First-principles data

AlSnO₃ (P3̄1m) by mBEEF => calculated maximum bandgap in the neighbourhood of the Fermi energy 2.494 eV, calculated energy of the lowest unoccupied state relative to the highest occupied state 2.494 eV
NaPS₃ (P2₁/m) by PBE0 => calculated maximum bandgap in the neighbourhood of the Fermi energy 3.961 eV, calculated energy of the lowest unoccupied state relative to the highest occupied state 3.961 eV
β-As2Te3 (R-3m), Pb substituting for As, 1 in 14 by r2SCAN+D3(BJ) => calculated maximum bandgap in the neighbourhood of the Fermi energy 0.495 eV, calculated energy of the lowest unoccupied state relative to the highest occupied state 0.000 eV [experimental value: undoped As2Te3 (amorphous): optical gap = 0.83 eV (298 K, Tauc gap)]
Al8NP7 (P-4m2), neutral P interstitial, 64-atom cell by r²SCAN => calculated maximum bandgap in the neighbourhood of the Fermi energy 1.160 eV, calculated energy of the lowest unoccupied state relative to the highest occupied state 0.000 eV
NbVI₆ (P3̄1m), neutral vacancy on the iodine sublattice (v_I), periodic cell with 24 atoms by HSE06+D3(BJ) => calculated maximum bandgap in the neighbourhood of the Fermi energy 0.614 eV, calculated energy of the lowest unoccupied state relative to the highest occupied state 0.614 eV, net spin magnetization integrated over the cell 5 μB, highest spin moment of any atom 2.647 μB
MgTl₂MnF₆ (Fm3̄m) by HSE06 => calculated maximum bandgap in the neighbourhood of the Fermi energy 4.923 eV, calculated energy of the lowest unoccupied state relative to the highest occupied state 4.923 eV, highest spin moment of any atom 4.500 μB
wolframite-type scandium tantalate (P2/c) by OFR2 => calculated maximum bandgap in the neighbourhood of the Fermi energy 4.196 eV, calculated energy of the lowest unoccupied state relative to the highest occupied state 4.196 eV
alpha-bismuth(III) selenide by r²SCAN => calculated maximum bandgap in the neighbourhood of the Fermi energy 0.630 eV, calculated energy of the lowest unoccupied state relative to the highest occupied state 0.630 eV [experimental value: band gap = 0.35 eV (rhombohedral alpha)]
Al₆P₂As₃Sb (P3m1), substitutional tin on the arsenic site (Sn_As) (site 3 of 3), 1 out of 9 by HSE06 => calculated maximum bandgap in the neighbourhood of the Fermi energy 0.849 eV, calculated energy of the lowest unoccupied state relative to the highest occupied state 0.000 eV
BaCu2O2 (I41/amd), Cs substituting for Ba, 1 in 6 by HSE06 => calculated maximum bandgap in the neighbourhood of the Fermi energy 1.781 eV, calculated energy of the lowest unoccupied state relative to the highest occupied state 0.700 eV, net spin magnetization integrated over the cell 1 μB, highest spin moment of any atom 0.209 μB
Na2TlInS4 (P2/m) by r²SCAN => calculated maximum bandgap in the neighbourhood of the Fermi energy 1.036 eV, calculated energy of the lowest unoccupied state relative to the highest occupied state 1.036 eV
Rb2CdFCl3 (Immm), Ba substituting for Rb, 1 in 10 by HSE06 => calculated maximum bandgap in the neighbourhood of the Fermi energy 4.573 eV, calculated energy of the lowest unoccupied state relative to the highest occupied state 0.000 eV
ordered Cs₀.₅Rb₀.₅TlI₂ (P2/m), neutral cesium on the rubidium site (Cs_Rb), periodic cell with 32 atoms by HSE06 => calculated maximum bandgap in the neighbourhood of the Fermi energy 3.766 eV, calculated energy of the lowest unoccupied state relative to the highest occupied state 3.766 eV
ordered Ga₀.₈Al₀.₂N (Imm2), substitutional boron on the gallium site (B_Ga) (site 2 of 2), x_B = 25% by PBEsol+D3(BJ) => calculated maximum bandgap in the neighbourhood of the Fermi energy 2.690 eV, calculated energy of the lowest unoccupied state relative to the highest occupied state 2.690 eV [experimental value: Ga0.8Al0.2N (alloy, P63mc): optical gap = 3.88 eV (film, n-type, on sapphire, from transmission cut-off near 320 nm, nominal composition, optical transmission)]
Ca₂Bi₂O₇ (Imma), substitutional zirconium on the bismuth site (Zr_Bi) (site 1 of 2), 1 out of 8 by LDA => calculated maximum bandgap in the neighbourhood of the Fermi energy 0.522 eV, calculated energy of the lowest unoccupied state relative to the highest occupied state 0.000 eV
ordered TiPtGe₀.₅Si₀.₅ (Pm), substitutional antimony on the silicon site (Sb_Si) (site 3 of 4), 1 out of 8 by HSE06 => calculated maximum bandgap in the neighbourhood of the Fermi energy 1.578 eV, calculated energy of the lowest unoccupied state relative to the highest occupied state 0.000 eV